DFT results

According to LDA, a sheet of Ge2SSe (remark: without LO-TO splitting) has a highest-frequency Γ mode without LO–TO splitting of 308 cm^-1.
According to EAM (force field), hcp magnesium in P63/mmc (biaxial ε∥ = -0.8%, (11-20) plane) (remark: without LO-TO splitting) has a highest-frequency Γ mode without LO–TO splitting of 333 cm^-1. In the lab, unstrained Mg (hcp, P63/mmc) shows a highest zone-centre phonon of 7.23 THz (290 K, Γ3+ mode, from force-constant fit to measured phonon data).
According to PBE+D4, KLiTe2 in P63/mmc (at 2 GPa) (remark: without LO-TO splitting) has a highest-frequency Γ mode without LO–TO splitting of 202 cm^-1.
At the r2SCAN+rVV10 level, hexagonal molybdenum diboride (MoB2) in P63/mmc (remark: without LO-TO splitting) shows a highest-frequency Γ mode without LO–TO splitting of 919 cm^-1.
According to optB88-vdW, rock-salt lanthanum arsenide (ε = +1.5% along [110], all other strain components zero) (remark: without LO-TO splitting) has a highest-frequency Γ mode without LO–TO splitting of 132 cm^-1.
At the PET-OMAD-S (machine-learned potential) level, Hg2Cd2SeSTe2 in Pmm2 (remark: without LO-TO splitting) shows a highest-frequency Γ mode without LO–TO splitting of 266 cm^-1.
At the PBE level, cubic strontium fluoride in Fm-3m (remark: without LO-TO splitting) shows a highest-frequency Γ mode without LO–TO splitting of 271 cm^-1. In the lab, it shows a highest zone-centre phonon of 383 cm⁻¹ (fluorite, 300 K).
At the PET-OMAD-S (machine-learned potential) level, GaAl5N6 in Pm (remark: without LO-TO splitting) shows a highest-frequency Γ mode without LO–TO splitting of 771 cm^-1.
According to MACE-MPA-0 (machine-learned potential), Al2AsSb in P-4m2 (remark: without LO-TO splitting) has a highest-frequency Γ mode without LO–TO splitting of 310 cm^-1.
According to PBEsol, Ti4Al3Ru in Im-3m (remark: without LO-TO splitting) has a highest-frequency Γ mode without LO–TO splitting of 373 cm^-1.
At the PBE level, orthorhombic BiSc2N3 in Immm (remark: without LO-TO splitting) shows a highest-frequency Γ mode without LO–TO splitting of 490 cm^-1.
According to r2SCAN+rVV10, WMoS2Se2 in P3m1 (-2% biaxial strain in the (0001) plane) (remark: without LO-TO splitting) has a highest-frequency Γ mode without LO–TO splitting of 451 cm^-1.
At the SevenNet-0 (machine-learned potential) level, TiRu2Al in P4/mmm (+3% uniaxial strain along [001]) (remark: without LO-TO splitting) shows a highest-frequency Γ mode without LO–TO splitting of 324 cm^-1.
At the PBE level, trigonal Sc2InGaS6 in P-3m1 (remark: without LO-TO splitting) shows a highest-frequency Γ mode without LO–TO splitting of 413 cm^-1.
According to PBEsol, LaYAl2O6 in P4/mmm (remark: without LO-TO splitting) has a highest-frequency Γ mode without LO–TO splitting of 802 cm^-1.
According to MACE-MPA-0 (machine-learned potential), Cu2In2O5 in P63/mmc (remark: without LO-TO splitting) has a highest-frequency Γ mode without LO–TO splitting of 621 cm^-1.
According to WC, orthorhombic SnGeO4 in Cmmm (remark: without LO-TO splitting) has a highest-frequency Γ mode without LO–TO splitting of 757 cm^-1.
According to GFN1-xTB (tight binding), trigonal ZrSSe in P3m1 (+1.2% [11-20] uniaxial strain) (remark: doubtful: it relaxed to a cell whose proportions differ from the given one's by over 8%; without LO-TO splitting) has a highest-frequency Γ mode without LO–TO splitting of 245 cm^-1.
At the PBEsol level, HfWB in P3m1 (remark: without LO-TO splitting) shows a highest-frequency Γ mode without LO–TO splitting of 656 cm^-1.
At the LDA level, cubic In3GaSb4 in P-43m (remark: doubtful; without LO-TO splitting) shows a highest-frequency Γ mode without LO–TO splitting of 193 cm^-1.
According to PET-MAD-S 1.6 (machine-learned potential), In3GaP3Bi in Pmm2 (remark: without LO-TO splitting) has a highest-frequency Γ mode without LO–TO splitting of 329 cm^-1.
According to PBE, hexagonal SiGe in P-6m2 (-0.8% [11-20] uniaxial strain) (remark: without LO-TO splitting) has a highest-frequency Γ mode without LO–TO splitting of 474 cm^-1. As measured, Si0.5Ge0.5 (diamond-type random alloy, Fd-3m) has a highest zone-centre phonon of 490 cm⁻¹ (film, 300 K, Raman scattering).
According to r2SCAN, YTaO4 in P-4m2 (remark: without LO-TO splitting) has a highest-frequency Γ mode without LO–TO splitting of 677 cm^-1. When YTaO4 (C2/c) is measured, the highest zone-centre phonon is 825 cm⁻¹ (powder, Raman at room temperature).
According to optB88-vdW, tetragonal BiOBr in P4/nmm (remark: without LO-TO splitting) has a highest-frequency Γ mode without LO–TO splitting of 410 cm^-1.